Crystal, Space group, Theory, V/N [Å3/atom], experiment
La2Zn6Ge3, #189, PET-OMat-S (machine-learned potential), 19.7, volume = 19.41 Å³/atom (diffraction)
InBr, #63, PET-MAD-S 1.6 (machine-learned potential), 32.5, volume = 32.67 Å³/atom (diffraction)
CoCu3, #123, MEAM (force field), 11.7, -
CdCl2-type CdBr2, -, PBE+D3(BJ), 29.0, -
Cd2AsP3, #5, PBEsol, 22.4, -
CoCu, #164, MACE-MPA-0 (machine-learned potential), 11.4, -
NaGaTe2, #140, PBEsol, 27.6, -
RuCo2NiSi8, #65, PET-OMat-S (machine-learned potential), 13.6, -
NiSi, #59, PBEsol, 11.3, NiSi (Pnma): volume = 12.15 Å³/atom (diffraction)
GaAl3As4, #38, PBEsol, 22.9, -
Zr2GeSiO8, #6, PBEsol, 10.7, -
GeSi2N4, P21/m, PET-OMAD-S (machine-learned potential), 11.1, -
HfVSi4, #6, PET-OMat-S (machine-learned potential), 14.8, -
Si2GeC, #115, PBEsol, 15.0, -
zinc-blende ZnS, F-43m, PET-OMAD-S+D3(BJ) (machine-learned potential), 18.7, volume = 19.78 Å³/atom (diffraction)
LaMn2Ir2As12, #12, PBEsol, 18.0, -
Y3Ga4AlN8, #21, SevenNet-l3i5+D3(BJ) (machine-learned potential), 11.5, -
SiC, #6, GFN1-xTB (tight binding), 11.7, "SiC (51-layer polytype, R3m): volume = 10.34 Å³/atom (diffraction)"
BaMoAs2O8, #12, SevenNet-l3i5 (machine-learned potential), 16.1, -
γ-TeO2, -, PBE, 16.8, volume = 15.23 Å³/atom (diffraction)
body-centered cubic Mg, -, r2SCAN+D3(BJ), 22.0, Mg (P63/mmc): volume = 23.79 Å³/atom (diffraction)
AsP, #4, LDA, 19.2, -
A15 Nb3Si, -, LDA, 15.9, Nb3Si (Pm-3m): volume = 18.79 Å³/atom (diffraction)
Si3CGe2, #156, PET-OMat-S (machine-learned potential), 17.7, -